Calculated properties

WC run on BiSbO4 (I41/amd) (remark: doubtful) finished: CBM effective mass = 1.31 mₑ
DFT-PBEsol run on InAsO4 (P21/c) finished: ΔHf = -1.43 eV per atom [experimental value: InAsO4 (phase not stated): formation enthalpy = -233.8 kcal/mol (298 K)]
BLYP run on Cu₇AuIn (Imm2, no. 44) (remark: doubtful: it includes the strain energy of another functional's geometry) finished: ΔHf = 0.08 eV per atom
DFT (r2SCAN) run on Sn₃P₄ (P4̄3m, no. 215), (111)-plane biaxial strain: +0.8% finished: hole conductivity effective mass (directional harmonic mean) = 0.421 mₑ, 50th-percentile optical transition energy = 3.807 eV, strain energy per atom = 1.100 meV per atom, mean in-plane stress σ∥ (positive = tensile) = 0.898 GPa
PET-MAD-S 1.6 (machine-learned potential) run on ordered Sr₀.₅Ca₀.₅MgAg₂ (Pmm2, no. 25), ε_biax = +2.4% in the (010) plane, all other strains zero finished: strain energy per atom = 6.838 meV per atom, mean in-plane stress σ∥ (positive = tensile) = 1.788 GPa
hybrid DFT (HSE06) run on SrMg₄Ge₃ (P4/mmm, no. 123) finished: bulk modulus = 52 GPa
rev-vdW-DF2 run on Hf₂VS₆ (R3̄, no. 148), (0001)-plane biaxial strain: +1.5% finished: magnetization M = 0.11 Bohr magnetons per atom
PET-OMAD-S (machine-learned potential) run on Mo₂InC (R3m, no. 160) finished: arithmetic mean of the Voigt and Reuss shear moduli = 79.15 GPa, Young's modulus (Voigt–Reuss–Hill average) = 204.9 GPa, C11 = 266.8 GPa, C12 = 116.1 GPa, C13 = 110.1 GPa, C33 = 290.1 GPa
DFT (r2SCAN) run on M-type YTaO₄ finished: calculated minimum vertical band gap = 4.639 eV [experimental value: band gap = 5.0 eV (transmittance)]
DFT (r2SCAN) run on SrPb₃ (Pm3̄m, no. 221) (remark: doubtful) finished: DOS near EF (about ±0.2 eV) = 0.467 states/eV per atom, mean Fermi speed = 4.690 10⁵ m/s
DFT-PBEsol run on Cs₂CeI₆ (P3̄m1, no. 164) finished: ΔHf = -1.56 eV per atom
DFT-PBEsol run on WAlO₄ (C2/m, no. 12), (001)-plane biaxial strain: -1.2% finished: volume per atom = 9.8 Å3/atom [experimental value: unstrained WAlO4 (C2/m): volume = 9.78 Å³/atom (diffraction)]
HSE06+D3(BJ) run on C₂₀H₁₂F₂N₄O₄ (C2/c, no. 15), (100)-plane biaxial strain: +1% finished: calculated minimum vertical band gap = 2.520 eV
DFT (LDA) run on Hf2ZnAl (Pmmm) finished: minimum optical phonon frequency ω_min at the Γ point (imaginary modes negative) = 89.24 cm-1
PET-MAD-S 1.6 (machine-learned potential) run on Hg4SSe2Te (R3m) finished: volume per atom = 30.2 Å3/atom
DFT (r2SCAN) run on Ba₃In₂O₅Se (P4/mmm, no. 123) (remark: without LO-TO splitting) finished: highest phonon wavenumber at q = 0 (without LO–TO splitting) = 692 cm-1
DFT (r2SCAN) run on Mg₈TiSi₃S₁₆ (Pm, no. 6) finished: CBM effective mass = 2.91 mₑ
hybrid DFT (HSE06) run on VPt₂S₆ (R3̄, no. 148), AFM, alternating (101̄1) planes finished: largest local magnetic moment (spin contribution) = 1.076 μ_B
hybrid DFT (HSE06) run on InGa4P3Sb2 (Imm2), +0.8% uniaxial strain along [001] finished: calculated minimum vertical band gap = 0.753 eV, strain energy per atom = 0.362 meV per atom, uniaxial tensile stress (negative in compression) = 0.643 GPa
mBJ run on ordered Ti₀.₅Zr₀.₅O₂ (C2/m, no. 12) finished: hole conductivity effective mass (directional harmonic mean) = 3.797 mₑ, 50th-percentile optical transition energy = 7.432 eV
DFT-PBEsol run on Zr3W2 (I4/mmm) finished: ΔHf = 0.18 eV per atom
DFT (r2SCAN) run on BaSbAs₂ (C2/m, no. 12), at 1 gigapascals finished: a-axis length = 10.30 Å, cell parameter along the b axis = 7.978 Å, cell length c = 6.232 Å, D_calc = 5.748 g/cm³, average nearest-neighbor distance = 2.715 Å, d_min(As–first shell) = 2.461 Å
DFT (r2SCAN) run on W (Im-3m), -0.5% uniaxial strain along [110] finished: D_calc = 19.16 g/cm³, average nearest-neighbor distance = 2.740 Å, d_min(W–first shell) = 2.740 Å, longest center-to-vertex distance in the W coordination polyhedron = 2.751 Å, average transverse strain = 0.134 % [experimental value: unstrained W (Im-3m): density = 19000 kg/m³ (293 K)]
PET-OMat-S (machine-learned potential) run on SbGaO₃ (Pnma, no. 62) finished: bulk modulus = 146 GPa